First-principles data

[DFT-PBEsol] CsRb2MgBr5 [Immm], (100)-plane biaxial strain: -0.75%: calculated lowest direct bandgap = 3.812 eV
[sX-LDA] Cs2MgH4 [I4/mmm]: calculated lowest direct bandgap = 3.710 eV
[PBE0] monoclinic Y2O3 [C2/m]: calculated lowest direct bandgap = 6.577 eV [expt.: Y2O3 (Ia-3): band gap 5.6 eV (approximate value)]
[GW (G₀W₀@r2SCAN)] Cd2Pb2SeTe3 [R3m]: calculated lowest direct bandgap = 1.655 eV
[PBEsol+D3(BJ)] NaCa2PO [P4/mmm]: calculated lowest direct bandgap = 0.970 eV
[GW (G₀W₀@r2SCAN)] BaNb2O6 [C2/m]: calculated lowest direct bandgap = 5.636 eV [expt.: BaNb2O6 (C2221): band gap 3.84 eV (powder, diffuse reflectance)]
[hybrid DFT (HSE06)] Cu4SnGeS6 [Cm], +3% biaxial strain in the (100) plane, other dimensions held: calculated lowest direct bandgap = 0.608 eV, E(ε) − E(0) = 16.89 meV atom⁻¹, average in-plane normal stress (+ tensile, − compressive) = 4.275 GPa
[GW (G₀W₀@r2SCAN)] BaGeAs2O8 [C2/m], (001)-plane biaxial strain: -3%: calculated lowest direct bandgap = 6.140 eV